NiSi (F$\bar{4}$3m)
functional: LDA
remark: doubtful: it includes the strain energy of another functional's geometry
energy of formation: 0.30 eV/atom
experimental value: NiSi (Pnma): formation enthalpy -89.6 kJ/mol (298 K)

MoSiC$_2$ (P$\bar{4}$m2)
functional: PBE
volume: 11.9 Å³/atom

Ga$_3$PAs$_2$ (P3m1)
functional: GFN1-xTB (tight binding)
shear modulus (Hill average): 30.52 GPa
Young's modulus (Hill average): 78.40 GPa
elastic constant C11: 106.1 GPa
elastic constant C12: 43.89 GPa
elastic constant C13: 33.49 GPa
elastic constant C33: 111.6 GPa

Ti$_2$SnTeS$_2$Se$_3$, freestanding sheet
functional: PBEsol
density of states within about 0.2 eV of the Fermi level: 0.298 states/eV per atom

SnW$_3$S$_5$Se$_3$ (P3m1), under uniaxial strain of -1.5% in the [11$\bar{2}$0] direction
functional: PBE+D3(BJ)
volume: 19.2 Å³/atom

SnGe$_4$SSe$_4$ (C2/m), (001)-plane biaxial strain: +1.5%
functional: PBEsol
volume: 22.4 Å³/atom

Ga$_2$Al$_2$Cu$_7$ (P$\bar{6}$m2)
functional: PBE
density of states within about 0.4 eV of the Fermi level: 0.224 states/eV per atom

CsLiPb2Cl6 (P4/mmm)
functional: PBE
volume: 36.6 Å³/atom

InGaAl2N4 (P-42m), +0.5% biaxial strain in the (001) plane
functional: PBEsol
static permittivity: 10.2

GaSb (F$\bar{4}$3m), in the unit cell of InSb
functional: PBEsol
mean distance to the nearest neighbour: 2.823 Å
mean distance from the Ga site to its 4 nearest neighbours: 2.823 Å

SnCu$_4$As$_{10}$ (R3m)
functional: HSE06
calculated band gap: 0.61 eV

ordered Mg$_{0.5}$Zn$_{0.5}$Se (P3m1)
functional: MS2
mean electron mass: 0.16 m_e

ordered Ge$_{0.5}$Si$_{2.5}$C (Pmm2), (001)-plane biaxial strain: -0.5%
functional: PBE+D3
density of states within about 0.2 eV of the Fermi level: 0.103 states/eV per atom

ordered Sn$_{0.5}$Ge$_{0.5}$ (P6$_3$mc), pressure: 0.5 GPa
functional: PBEsol
change in volume: -0.928 %

ordered Ga$_{0.5}$Al$_{0.5}$N (P3m1), under uniaxial strain of +2% in the [1$\bar{1}$00] direction
functional: HSE06@PBE
calculated smallest direct gap: 3.742 eV

Hf$_2$SSe$_2$Te (Cm), under uniaxial strain of +2.4% in the [001] direction, other dimensions fixed
functional: PBE+D3(BJ)
mean distance to the nearest neighbour: 2.662 Å
shortest distance from S to its first shell of neighbours: 2.535 Å
longest distance from S to its first shell of neighbours: 2.572 Å

TiS2 (Pa-3)
functional: PBE+D3(BJ)
volume: 17.4 Å³/atom
experimental value: TiS2 (C2/m): volume 39.12 Å³/atom (diffraction)

Be$_3$InPBi$_2$ (P$\bar{6}$m2)
functional: rSCAN
density of states within about 0.2 eV of the Fermi level: 0.342 states/eV per atom

InScY$_2$N$_4$ (R3m), pressure: 8 GPa
functional: PBEsol
volume: 12.5 Å³/atom

Ga3AlP2As2 (Cm), +0.75% uniaxial strain along [001]
functional: PBE
energy relative to the unstrained cell: 0.448 meV/atom
uniaxial stress, positive in tension: 0.865 GPa

BiLiF$_6$ (R$\bar{3}$)
functional: r2SCAN
volume: 13.0 Å³/atom
experimental value: volume 13.55 Å³/atom (diffraction)

CoCl2, sheet, +2% uniaxial strain along a shortest lattice vector
functional: WC
electron affinity: 6.10 eV

Zn$_3$CdS$_3$Se (P3m1)
functional: PET-MAD-S 1.6+D3(BJ) (machine-learned potential)
shear modulus (Hill average): 26.35 GPa
Young's modulus (Hill average): 70.13 GPa
elastic constant C11: 104.4 GPa
elastic constant C12: 52.25 GPa
elastic constant C13: 43.87 GPa
elastic constant C33: 134.1 GPa

ordered SiS$_{0.25}$Se$_{1.75}$ (C2)
functional: LDA
volume: 23.9 Å³/atom

ReTiSi (P$\bar{6}$2m), under uniaxial strain of +1% in the [0001] direction
functional: LDA
density of states within about 0.2 eV of the Fermi level: 0.257 states/eV per atom

TiSi$_3$C$_4$ (P3m1)
functional: PBEsol
calculated smallest direct gap: 1.072 eV

2H-SiC, initially wurtzite
functional: GFN1-xTB (tight binding)
volume: 11.3 Å³/atom
experimental value: volume 10.34 Å³/atom (diffraction)

AlBNSb (P3m1)
functional: rev-vdW-DF2
volume: 15.9 Å³/atom

ordered Hg$_{0.5}$Zn$_{0.5}$S (P3m1)
functional: PBEsol
volume: 22.2 Å³/atom

Mn$_3$NF$_{12}$ (Im$\bar{3}$m)
functional: PBE+U
lattice constant a: 7.644 Å

Al$_3$PAsSb (P3m1), [0001]–[11$\bar{2}$0] shear strain: +2.25%
functional: GW (G₀W₀@PBE)
calculated smallest direct gap: 1.303 eV

MnTiBa$_2$O$_6$ (P4/mmm)
functional: PBE
remark: not the ground state
volume: 12.5 Å³/atom